First-principles data

At the HSE06 level, HfTi2Cr2N5 in R3m (R3m atomic arrangement with 20% mixed pairs) shows a net magnetic moment of 0.5 μB per atom. At the PBEsol level, Ti3CrGe4 in R-3m shows a net magnetic moment of 0.3 μB per atom. At the PBEsol level, HfZr2CrC4 in P-1 (C2/m ordered phase) shows a net magnetic moment of 0.2 μB per atom. At the PBEsol level, GdNi2P2 in I4/mmm (-0.8% [100] uniaxial strain) shows a net magnetic moment of 1.4 μB per atom. At the SCAN level, Mn4CuGaC2 in P-6m2 shows a net magnetic moment of 1.3 μB per atom. At the r2SCAN level, MgTaCo4Ga2 in P4/mmm (+1.5% [110] uniaxial strain) shows a net magnetic moment of 0.2 μB per atom. At the r2SCAN level, FeCoAl4O8 in F-43m (on the lattice of CdCoAl4O8) shows a net magnetic moment of 0.5 μB per atom. At the PBEsol level, FrKMnF5 in Pmmm (+1.8% shear strain between [001] and [100]) shows a net magnetic moment of 0.0 μB per atom. At the LAK level, BaNiC2O6 in R-3m (remark: not the ground state) shows a net magnetic moment of 0.2 μB per atom. According to r2SCAN, Ni2AgCu5 in C2/m (+1% biaxial strain in the (010) plane) has a net magnetic moment of 0.1 μB per atom. According to r2SCAN, FePt6Zn in P4/mmm has a net magnetic moment of 0.6 μB per atom. At the HSE06 level, CuGa4MnSe8 in R3m (+1.5% biaxial strain in the (0001) plane) shows a net magnetic moment of 0.3 μB per atom. According to HSE06+D3(BJ), HoSCl in Pmmn has a net magnetic moment of 1.3 μB per atom. According to r2SCAN, AgNiF4 in P21/c (+−+− spin arrangement) has a net magnetic moment of 0.0 μB per atom. At the LDA+SOC level, CoCuBi in F-43m shows a net magnetic moment of 0.3 μB per atom. In experiments on MnAlGe (P4/nmm), the net moment is 0.567 μB/atom (extrapolated to 0 K, by magnetisation measurements, on a single crystal). According to optB88-vdW, C38-type manganese aluminum germanide (under biaxial strain of -2.25% in the (001) plane) has a net magnetic moment of 0.6 μB per atom. According to PBEsol, Fe2Se3 (ferric selenide) in R-3 has a net magnetic moment of 0.4 μB per atom. At the PBEsol level, FeTlAl in I4mm shows a net magnetic moment of 0.4 μB per atom. At the PBEsol level, CaCoCu4O6 in Pmm2 shows a net magnetic moment of 0.2 μB per atom. According to vdW-DF-cx, tetragonal rutile vanadium dioxide (-1.2% [110] uniaxial strain) has a net magnetic moment of 0.3 μB per atom. According to PBEsol+SOC, ReF6 in R-3 (at 4 GPa) has a net magnetic moment of 0.1 μB per atom. According to HSE06, TiTaO4 in P21/c has a net magnetic moment of 0.2 μB per atom. According to PBEsol, UPdSb2 in P4/nmm (under biaxial strain of +2% in the (001) plane) has a net magnetic moment of 0.0 μB per atom. According to AM05, FeBSi in C2/m has a net magnetic moment of 0.2 μB per atom.